crystal, symmetry, case, functional, result, experimental value
monoclinic SrLaFeRuO6, P21, -, a test of r²SCAN's magnetic order (no splitting calculated), average altermagnetic spin splitting (HSE06) 0.000 eV, -
triclinic Cu3NiO4, P-1, -, r²SCAN+U, theoretical direct band gap 0.40 eV, -
monoclinic Bi2CuInO6, P2/c, -, r²SCAN+rVV10, theoretical electronic band gap 0.49 eV, -
Ti3B4C, P63/mmc, -, r²SCAN, E_f -1.07 eV atom⁻¹, -
hexagonal Ba3TiN3, P63/m, -, r²SCAN, E_f -0.96 eV atom⁻¹, -
cubic MgMn3O4, P-43m, -, HSE06, theoretical electronic band gap 2.16 eV, -
FeCoGa2, P4/mmm, -, r²SCAN, bulk modulus B 148 GPa, -
trigonal HfTe5, P-3m1, no spin, r²SCAN+rVV10, volume per atom 32.6 A^3/atom, HfTe5 (Cmcm): volume = 32.95 Å³/atom (diffraction)